DFT results

Q: What does SG4 give for Sc2ZnGa [P4/mmm]?
A: The energy of formation is -0.54 eV per atom.

Task: estimate the HISS result for Mo3S4SeTe [Cm] (at 6 GPa).
Answer: calculated band gap 1.07 eV

Task: estimate the r²SCAN+SOC result for YPtP [P-6m2].
Answer: volume 19.0 Å³ per atom

Q: What does PET-OMat-S (machine-learned potential) give for ordered BeCdS1.5Se0.5 [P3m1]?
A: The bulk modulus is 60 GPa.

Task: estimate the r²SCAN+D3(BJ) result for Li2TeIBr5 [Cm] (-2% uniaxial strain along [100]).
Answer: lowest optical phonon at the zone centre (negative if imaginary) 60.41 cm⁻¹

Task: estimate the r2SCAN meta-GGA result for NiRh2MgC [P4/mmm] (-1.6% biaxial strain in the (110) plane) (remark: without LO-TO splitting).
Answer: top optical phonon 601 cm⁻¹

Task: estimate the r2SCAN meta-GGA result for Pb3SnS2Se2 [Cmmm].
Answer: lowest optical phonon at the zone centre (negative if imaginary) -98.37 cm⁻¹

Q: What does PET-MAD-S 1.6 (machine-learned potential) give for Al4AgZnAu4Sr2 [C2/m]?
A: The volume is 20.9 Å³ per atom.

Task: estimate the DFT-LDA result for ordered Hg0.5Zn0.5SnBi2 [I-4].
Answer: lowest optical phonon at the zone centre (negative if imaginary) 16.36 cm⁻¹

Q: What does SevenNet-0 (machine-learned potential) give for YRb3Br6 [R-3]?
A: The lowest optical phonon at the zone centre (negative if imaginary) is 21.98 cm⁻¹.

Task: estimate the DFT (PBEsol) result for CdGaAlSSe3 [P1].
Answer: bulk modulus 37 GPa

Q: What does WC give for AuSr2P [R3m] (remark: without LO-TO splitting)?
A: The top optical phonon is 229 cm⁻¹.

Task: estimate the MACE-MPA-0 (machine-learned potential) result for InTl2ScCl6 [R3].
Answer: lowest optical phonon at the zone centre (negative if imaginary) 32.21 cm⁻¹

Q: What does DFT (PBEsol) give for TiNbSi [I4mm]?
A: The lowest optical phonon at the zone centre (negative if imaginary) is 228.2 cm⁻¹, the resistivity from phonons at 300 K (in the basal plane) is 47.53 μΩ cm, the resistivity from phonons at 300 K (along c) is 28.25 μΩ cm, the electron-phonon coupling constant λ is 0.488 and the electrons' mean free path at 300 K is 3.248 nm.

Q: What does DD-r²SCANH give for alpha-ZnP2 (+3% shear strain between [001] and [100])?
A: The calculated band gap is 2.22 eV.
When unstrained ZnP2 (P43212) is measured, the band gap is 2.1 eV (single crystal, indirect gap).

Q: What does DFT (PBEsol) give for GaLaTeSe [Pmc2_1]?
A: The energy of formation is -1.27 eV per atom.

Q: What does HSE06 hybrid DFT give for Mo5HfGe2 [P-4m2]?
A: The calculated band gap is 0.00 eV.

Q: What does DFT-LDA give for PtRuSc2 [P4/mmm] (+3% biaxial strain in the (100) plane, other dimensions held) (remark: doubtful)?
A: The density of states within about 0.2 eV of the Fermi level is 0.253 states/eV per atom and the mean Fermi velocity is 5.060 10⁵ m/s.

Task: estimate the PBEsol0 result for GeSe2O6 [P2_1/c] (+1% biaxial strain in the (100) plane).
Answer: calculated band gap 6.47 eV
Measurements on unstrained GeSe2O6 (P21/c) find a band gap of 5.27 eV (powder, optical diffuse reflectance).

Q: What does r²SCAN+SOC give for Ruddlesden–Popper Ta2SrK2O7 (at 3 GPa)?
A: The volume is 14.0 Å³ per atom.
Experiment gives Ta2SrK2O7 (I4/mmm) at ambient pressure a volume of 14.42 Å³/atom (diffraction).

Q: What does HSE06 hybrid DFT give for YSr2S3 [P-3m1] (on the lattice of Ca2YS3)?
A: The density of states within about 0.2 eV of the Fermi level is 0.196 states/eV per atom.

Q: What does HISS give for orthorhombic RuB2 (+1% biaxial strain in the (100) plane, other dimensions held)?
A: The lowest optical phonon at the zone centre (negative if imaginary) is 166.8 cm⁻¹.

Q: What does DFT (PBEsol) give for Cs2GeCl5Br [I4mm]?
A: The volume is 30.4 Å³ per atom.

Task: estimate the DFT-LDA result for RuZnAs [P4/nmm].
Answer: volume 15.3 Å³ per atom

Q: What does DD-r²SCANH give for ordered LiIn0.5Ga0.5O2 [I-4]?
A: The calculated band gap is 5.37 eV.

Task: estimate the DFT (PBEsol) result for ordered ZnS0.2Se0.8 [R3m] (+1.2% biaxial strain in the (11-20) plane).
Answer: lowest optical phonon at the zone centre (negative if imaginary) 38.06 cm⁻¹

Q: What does SevenNet-l3i5 (machine-learned potential) give for Ir2TaZr [Pm]?
A: The lowest optical phonon at the zone centre (negative if imaginary) is 54.14 cm⁻¹.

Task: estimate the DFT-LDA result for NiCo2SiGe [P-6m2].
Answer: volume 11.7 Å³ per atom

Task: estimate the r2SCAN meta-GGA result for ordered Ga0.2Al0.8P0.2Sb0.8 [R3m] (+3% biaxial strain in the (0001) plane).
Answer: energy relative to the unstrained cell 19.13 meV/atom and mean in-plane stress, positive in tension 3.545 GPa

Task: estimate the HSE06 hybrid DFT result for ordered GaP0.5As0.5 [P3m1].
Answer: calculated smallest direct gap 1.661 eV
When GaP0.5As0.5 (alloy, F-43m) is measured, the smallest direct gap is 2.04 eV (polycrystal, 1e+17 carriers per cm³, 300 K, electroreflectance).

Q: What does HSE06 hybrid DFT give for Al2ZnNiIr2Zr3 [Amm2] (on the lattice of Ti3Ir2NiZnAl2)?
A: The calculated band gap is 0.00 eV.

Task: estimate the AM05 result for BaMgTe2 [Cmcm] (remark: doubtful: it includes the strain energy of another functional's geometry).
Answer: energy of formation -1.31 eV per atom